Computed values

HSE06@PBE run on In2Te3 (No. 9) finished: calculated E_gap = 1.14 eV [lab value: In2Te3 (α, F-43m): band gap 1.12 eV (thermal gap, Hall effect)]
HSE06@PBE run on fluorite-type MgF2 (Fm-3m) finished: calculated E_gap = 8.65 eV [lab value: MgF2 (P42/mnm): band gap 12.4 eV (reflectance)]
DFT-PBEsol run on Li2TaNbO6 (No. 38), +4.5% (100) biaxial strain, out-of-plane dimension fixed finished: calculated E_gap = 3.43 eV
DFT-PBEsol run on BaCaTi2O6 (P4/mmm), +1.5% biaxial strain in the (001) plane finished: calculated E_gap = 1.71 eV
PBE0 run on CuCo4AlSe8 (F-43m), -1.5% uniaxial strain along [111] (remark: doubtful: the k-points may have missed a band edge, or a crossing of bands) finished: calculated E_gap = 1.70 eV
TPSS run on Hg2AsCl (P3m1) finished: calculated E_gap = 0.00 eV
r²SCANh run on Cu2InGaO4 (No. 10) finished: calculated E_gap = 1.70 eV
DFT-HSE06 run on SrAuBi (No. 194), +0.5% biaxial strain parallel to (10-10) (remark: doubtful: the step to a band edge, which was taken from another method's bands, may not hold here) finished: calculated E_gap = 0.00 eV
WC run on Cs2LiGaI6 (No. 123) finished: calculated E_gap = 0.00 eV
HSE06@PBE run on Mo2Se3Te (P3m1) finished: calculated E_gap = 0.81 eV [lab value: Mo2Se3Te (alloy, P63/mmc): optical gap 1.42 eV (1 layer, photoluminescence peak)]
GW (G0W0 from PBEsol) run on Li2O (No. 224) finished: calculated E_gap = 4.54 eV [lab value: Li2O (Fm-3m): band gap 8.0 eV (single crystal)]
PBE0@PBE run on CsRb5Au2Ge8 (No. 25), -2.4% (001) biaxial strain, out-of-plane dimension fixed (remark: doubtful: the step to a band edge, which was taken from another method's bands, may not hold here) finished: calculated E_gap = 1.92 eV
AM05 run on Al4P3As (No. 115) finished: calculated E_gap = 1.32 eV
HSE06@PBE run on normal spinel MgIn2O4, pressure: 10 GPa finished: calculated E_gap = 3.81 eV
DFT-PBEsol run on CuAlCr4S8 (No. 216), -1.5% biaxial strain parallel to (001) finished: calculated E_gap = 0.00 eV
HSE06@PBE run on W4S5Te3 (No. 6), pressure: 1 GPa finished: calculated E_gap = 0.77 eV
DFT (LDA) run on AlB3N2As2 (No. 25) finished: calculated E_gap = 0.32 eV
r²SCAN+rVV10 run on KAlRu2O6 (No. 44), +1% (001) biaxial strain, out-of-plane dimension fixed finished: calculated E_gap = 0.00 eV
SCAN run on Ba4SrO5 (No. 139) finished: calculated E_gap = 2.47 eV
LDA (VWN) run on CrMoN2 (No. 194), +3.6% (0001) biaxial strain, out-of-plane dimension fixed finished: calculated E_gap = 0.00 eV
GW (G0W0 from PBE) run on MoTeSe (No. 160), +3% (0001) biaxial strain, out-of-plane dimension fixed finished: calculated E_gap = 0.82 eV
HSE06@PBE run on brizziite (NaSbO3), -1.2% biaxial strain parallel to (0001) finished: calculated E_gap = 4.50 eV [lab value: unstrained NaSbO3 (ilmenite, R-3): band gap 3.6 eV]
optB86b-vdW run on SnMoS2Se2, 2D slab finished: calculated E_gap = 0.00 eV
WC run on monoclinic HfO2 (P21/c) finished: calculated E_gap = 4.00 eV [lab value: band gap 6.0 eV (monoclinic, approximate)]